[DFT (PBEsol)] TaN (space group P63/mmc): lattice constant a = 2.945 Å, lattice constant c = 5.573 Å, density = 15.47 g/cm³, mean distance to the nearest neighbour = 2.198 Å, shortest distance between two atoms = 2.198 Å [measured: a = 3.048, c = 4.918 Å (diffraction); TaN (hexagonal, P-62m): density 14.36 g/cm³ (theoretical (X-ray) density)]
[DFT-LDA] AlAu2, (110)-oriented film, about 9 Å thick, with Zn for the outermost Al: calculated band gap = 0.00 eV